Calculated properties

Task: estimate the r²SCAN result for cubic Pb₂ZnWO₆ (space group Fm3̄m, #225) (with the lattice vectors of Ba₂ZnWO₆).
Answer: calculated smallest direct gap 3.061 eV

Task: estimate the GW (G₀W₀@PBE) result for rhombohedral LaYScAlO₆ (space group R3, #146).
Answer: calculated smallest direct gap 6.365 eV

Task: estimate the B1WC result for trigonal Ag₃AlGa₂S₆ (space group P31c, #159) (+1.6% axial strain in the [112̄0] direction).
Answer: calculated smallest direct gap 2.253 eV

Q: What does GGA-PBEsol give for baddeleyite-type HfO₂ (biaxially strained by -2.25% in the (001) plane)?
A: The calculated smallest direct gap is 4.090 eV.
Experimentally, unstrained HfO2 (monoclinic, P21/c) has a smallest direct gap of 5.61 eV (powder, 300 K, diffuse reflectance).